Ta₂CTe₂ (P3̄m1) by rev-vdW-DF2 -> mass density 10.66 g/cc, ΔE vs. competing phases -9 meV atom⁻¹, Fermi-level density of states 0.17 per eV per atom
3R-cuprous aluminate by r²SCAN -> V/N 9.9 Å^3/atom [lab value: volume = 10.04 Å³/atom (diffraction)]
TiP-type zirconium monophosphide by r²SCAN -> V/N 18.7 Å^3/atom [lab value: ZrP (Fm-3m): volume = 18.30 Å³/atom (diffraction)]
Ta₃S₄ (P6₃/m) by r²SCAN -> total magnetic moment per atom 0.00 μB/atom
Ir7Pd3 (P-6m2), no spin by r²SCAN -> mass density 19.21 g/cc, E_coh 6.19 eV per atom, Fermi-level density of states 1.14 per eV per atom
Bi₅Ti₂Ta₁₅Nb₂O₅₄ (P1) by r2SCANh -> V/N 12.4 Å^3/atom
KMgAs (P4/nmm) by HSE06 -> calculated smallest direct band-gap energy Eg,dir 2.03 eV, calculated SOC-corrected band gap 1.89 eV
W₂Ni₃Si Laves phase by r²SCAN (remark: the magnetic order is undecided) -> maximum local moment m_max 0.46 Bohr magnetons, saturation magnetization 0.25 T, spin polarization ratio at the Fermi energy (absolute value) 14 %, energy of the lowest non-ferromagnetic order relative to the ferromagnetic state 0.0 meV per magnetic atom